Simulation summary

Task: estimate the GGA-PBEsol result for stannite Ag2CdGeSe4.
Answer: average volume per atom 26 Å3/atom

Q: What does PET-OMat-S (machine-learned potential) give for MgCdSn2P4 [I-4, No. 82]?
A: The average volume per atom is 26 Å3/atom.

Q: What does r²SCAN give for Cs3OI [Pm-3m, No. 221]?
A: The average volume per atom is 40 Å3/atom.

Q: What does LDA give for Hg2ZnSeTe2 [Imm2, No. 44] ([100] axis strained uniaxially by -2.4%)?
A: The average volume per atom is 29 Å3/atom.

Task: estimate the r²SCAN result for PtNiCuAl3 [P3m1, No. 156] ([1-100] axis strained uniaxially by -1.2%).
Answer: average volume per atom 13 Å3/atom

Task: estimate the vdW-DF2 result for Sr2IrPtIn4 [Amm2].
Answer: average volume per atom 27 Å3/atom

Task: estimate the HSE result for KAgZn3O4 [Cm, No. 8] (+1.6% isotropic strain within the (010) plane).
Answer: average volume per atom 14 Å3/atom

Task: estimate the LDA result for Pt5PdGe2Si [Amm2, No. 38].
Answer: average volume per atom 15 Å3/atom

Q: What does r²SCAN give for CdZn2TeSe2 [Cm, No. 8]?
A: The average volume per atom is 27 Å3/atom.

Q: What does PET-OMAD-S (machine-learned potential) give for PbGe7 [I-42m, No. 121]?
A: The average volume per atom is 25 Å3/atom.

Task: estimate the LDA result for BaPtZnIn [R3m, No. 160] ([0001] axis strained uniaxially by -0.75%).
Answer: average volume per atom 25 Å3/atom

Q: What does LDA give for GaAl4P5 [I-4m2, No. 119]?
A: The average volume per atom is 20 Å3/atom.

Task: estimate the r²SCAN result for Ag2GeTe2S [Cmc21, No. 36] (external pressure of 3 GPa).
Answer: average volume per atom 26 Å3/atom

Task: estimate the GGA-PBEsol result for Cd5Cu [P4/mmm, No. 123].
Answer: average volume per atom 19 Å3/atom

Q: What does HISS+SOC give for YCu2As2 [P-3m1]?
A: The average volume per atom is 19 Å3/atom.

Q: What does r²SCAN give for Li2CdSiSe4 [I-42m, No. 121]?
A: The average volume per atom is 24 Å3/atom.

Task: estimate the rev-vdW-DF2 result for Mg2Al2Se3Te2 [P-3m1, No. 164].
Answer: average volume per atom 26 Å3/atom

Task: estimate the r²SCAN result for Li2LaRhO4 [P2/m, No. 10].
Answer: average volume per atom 12 Å3/atom

Task: estimate the r²SCAN result for CsLi2BiBr6 [R-3, No. 148] (-0.5% isotropic strain within the (10-10) plane).
Answer: average volume per atom 37 Å3/atom

Task: estimate the r²SCAN result for Ge3Sn5 [P-43m].
Answer: average volume per atom 30 Å3/atom

Task: estimate the GGA-PBEsol result for MnOs2Al3 [Cmmm, No. 65].
Answer: average volume per atom 13 Å3/atom

Task: estimate the HSE06+D3 result for hydrogen fluoride (HF) [Cmc21, No. 36] (external pressure of 1 GPa) (remark: doubtful: two programs disagree under rVV10).
Answer: average volume per atom 8 Å3/atom

Task: estimate the rev-vdW-DF2 result for 2H-molybdenum ditelluride ([11-20] axis strained uniaxially by -1%).
Answer: average volume per atom 25 Å3/atom
As measured, unstrained MoTe2 (P63/mmc) has a volume of 24.96 Å³/atom (diffraction).

Q: What does r2SCAN+D3(BJ) give for Nb2Te [P4/nmm, No. 129]?
A: The average volume per atom is 21 Å3/atom.